[DFT (PBEsol)] Sm₂CrMoO₈ (space group I-4m2): volume = 15 Å³/atom
[r2SCAN+D3(BJ)] rutile SnO2 (space group P42/mnm): computed widest gap near the Fermi level = 1.843 eV, computed gap between filled and empty levels = 1.843 eV [measured: band gap 3.6 eV (300 K, optical)]